First-principles data

Formula, Space group, System, Functional, Remark, Result, experimental value
zinc telluride (ZnTe), "Pmmn, #59", -, r2SCAN, without LO-TO splitting, ω_max(Γ) 201 cm-1, "ZnTe (zinc blende, F-43m): highest zone-centre phonon = 177 cm⁻¹ (single crystal, 300 K, off-resonance Raman)"
TiPtSSe3, Pm, -, PBEsol+DMFT, -, largest paramagnetic-state d-shell local moment at long times 0.000 μ_B; largest instantaneous d-shell magnetic moment 1.480 μ_B, -
SbRh3, "Pm-3m, #221", "biaxial ε_∥ = -2.4%, (001) plane", PBEsol, without LO-TO splitting, ω_max(Γ) 255 cm-1, -
Ga2CuPd, "Fm-3m, #225", -, PBEsol, -, min. optical phonon freq. at Γ (imag. as negative) 106.1 cm-1, -